Computed values

ordered Ba₀.₅Sr₀.₅ (P6̄m2, hexagonal) / r2SCAN (remark: doubtful) / 300 K lattice-scattering resistivity in the basal plane 100.1 micro-ohm cm / phonon contribution to the c-axis resistivity at 300 K 72.90 micro-ohm cm / e-ph coupling constant 0.334 / conduction-electron mean free path at 300 K 5.167 nm
ordered GaTe₀.₁₂₅Se₀.₈₇₅ (P3m1, trigonal), uniaxial ε_[112̄0] = +1.5%, ε_⊥ = 0 / r2SCAN+D3(BJ) / average distance from each atom to its closest neighbor 2.459 angstrom / shortest bond length from Te to its first coordination sphere 2.594 angstrom / maximum distance from Te to its first-shell neighbors 2.598 angstrom
LaAl₂C₂ (P3̄m1, trigonal) / PBEsol / ρλ perpendicular to the c-axis 11.71 10⁻¹⁶ Ω m² / bulk resistivity × MFP, c direction 128.5 10⁻¹⁶ Ω m² / Poisson's ratio from the Hill-averaged bulk and shear moduli 0.183 / longitudinal acoustic velocity (polycrystalline average) 7.540 km s⁻¹ / aggregate shear-wave velocity V_S 4.698 km s⁻¹ / Debye temperature from elastic wave velocities 643.1 K
PdNi₂Tl (P4/mmm, tetragonal) / PBEsol / longitudinal acoustic velocity (polycrystalline average) 4.314 km s⁻¹ / aggregate shear-wave velocity V_S 2.037 km s⁻¹ / Debye temperature from elastic wave velocities 282.6 K
LuSb2O4Cl (P4/mmm) / PBEsol / lowest zone-center optical phonon frequency (negative if imaginary) 73.12 1/cm / direction-averaged optical dielectric constant 6.277 / directionally averaged long-wavelength refractive index 2.506
ZnGePAs (R3m, rhombohedral) / LDA / density of states N(E) averaged over approximately E_F ± 0.2 eV 0.078 states/eV per atom
SrSbBiO₆ (P312, trigonal), uniaxial [112̄0] strain of -3% / PBEsol / mean atomic volume 15.1 A^3/atom
NbCuNi₆ (Cmmm, orthorhombic), -3% isotropic strain within the (001) plane / r2SCAN / mean atomic volume 11.1 A^3/atom
CsKAgF₅ (Pmmm, orthorhombic) / PBEsol (remark: doubtful: the cell and its end members may not have kept one structure) / Cs₂AgF₅–K₂AgF₅ mixing energy (P4/mmm endmembers as reference) -0.806 meV/atom
tellurium(IV) oxide (TeO₂) (Fdd2, orthorhombic), +3% shear deformation between [100] and [010] / r2SCAN / lowest zone-center optical phonon frequency (negative if imaginary) 140.8 1/cm
ordered Cd₀.₇₅Mg₀.₂₅S₀.₅Te₀.₅ (R3m, rhombohedral) / r2SCAN / m_h* (harmonic average over directions) 0.320 m_0
RbTlSe (R3m) / PBEsol / Debye temperature from elastic wave velocities 112.7 K
ordered HgS₀.₂Se₀.₄Te₀.₄ (R3m, rhombohedral) / Stillinger-Weber (force field) / elastic stiffness c44 15.61 GPa / Poisson's ratio from the Hill-averaged bulk and shear moduli 0.348 / longitudinal acoustic velocity (polycrystalline average) 2.950 km s⁻¹ / aggregate shear-wave velocity V_S 1.423 km s⁻¹ / Debye temperature from elastic wave velocities 154.0 K
ordered Ga₀.₂Al₀.₈N (I4̄, tetragonal), under 10 GPa pressure / HSE06 / calculated minimum direct band gap 4.994 eV
Cu₂Ge (Fm3̄m, cubic) / MS0 / density of states N(E) averaged over approximately E_F ± 0.2 eV 0.361 states/eV per atom / average electron speed at the Fermi level 10.90 10⁵ m/s
BaGeN (R3̄m, rhombohedral) / vdW-DF2 / mean atomic volume 28.3 A^3/atom
TeSe₂ (P4₁2₁2, tetragonal) / r2SCAN (remark: without LO-TO splitting) / top zone-centre optical mode 206 1/cm
ordered Sn₀.₂₅Si₀.₇₅ (R3m, rhombohedral), +0.8% isotropic strain within the (0001) plane / B1WC / calculated minimum direct band gap 1.033 eV
magnesium boronitride (Mg₃BN₃) (P4/mmm, tetragonal) / vdW-DF3-opt1 / E_f -1.02 eV atom⁻¹
Hf₂GeN₄ (I4̄2d, tetragonal), uniaxial [001] strain of +2.4% / BEEF-vdW / mean atomic volume 13.1 A^3/atom
LuAlBr₆ (C2, monoclinic) / rVV10 (remark: doubtful) / m_h* (harmonic average over directions) 1.277 m_0
Gd₃ScC (Pm3̄m, cubic) / PBEsol+SOC / density of states N(E) averaged over approximately E_F ± 0.2 eV 1.488 states/eV per atom / maximum local spin moment 6.898 μ_B / largest magnitude of the atomic orbital moment μ_L 0.021 μ_B
K₂Li₂SnTe₄ (Fmm2, orthorhombic), +1.2% isotropic strain within the (001) plane / r2SCAN / a-axis lattice constant 12.52 angstrom / b 12.65 angstrom / c-axis lattice parameter 7.477 angstrom / calculated density 4.044 g cm⁻³ / average distance from each atom to its closest neighbor 2.974 angstrom / shortest bond length from Sn to its first coordination sphere 2.770 angstrom
CsRb2LaI6 (R3) / r2SCAN+D3(BJ) / calculated minimum direct band gap 3.712 eV
TaAu (Cmme, orthorhombic) / SG4 / density of states N(E) averaged over approximately E_F ± 0.2 eV 0.747 states/eV per atom / average electron speed at the Fermi level 4.761 10⁵ m/s
SrAgCuGe₂ (I4̄m2, tetragonal) / HSE06 / elastic stiffness c33 120.5 GPa / elastic stiffness c44 44.85 GPa / Poisson's ratio from the Hill-averaged bulk and shear moduli 0.261 / longitudinal acoustic velocity (polycrystalline average) 4.293 km s⁻¹ / aggregate shear-wave velocity V_S 2.443 km s⁻¹ / Debye temperature from elastic wave velocities 296.4 K
La₂AgSn (Fm3̄m, cubic) / rev-vdW-DF2 / density of states N(E) averaged over approximately E_F ± 0.2 eV 0.885 states/eV per atom / average electron speed at the Fermi level 2.455 10⁵ m/s
Sc2SiGeTe6 (R3) / HSE06+D3(BJ) (remark: without LO-TO splitting) / top zone-centre optical mode 435 1/cm
calcium metatantalate (CaTa₂O₆) (P4/mmm, tetragonal), with the lattice vectors of SrTa₂O₆ / PBEsol (remark: without LO-TO splitting) / top zone-centre optical mode 879 1/cm
TiCu₂Al (P2/m, monoclinic) / r2SCAN / mean atomic volume 13.9 A^3/atom; vs lab value: TiCu2Al (Fm-3m): volume 13.66 Å³/atom (diffraction)
TlGa₄AlP₆ (P3m1, trigonal) / PBEsol (remark: doubtful) / static dielectric constant 13.9
TiRhAs (P-62m) / PET-OMat-S (machine-learned potential) (remark: without LO-TO splitting) / top zone-centre optical mode 270 1/cm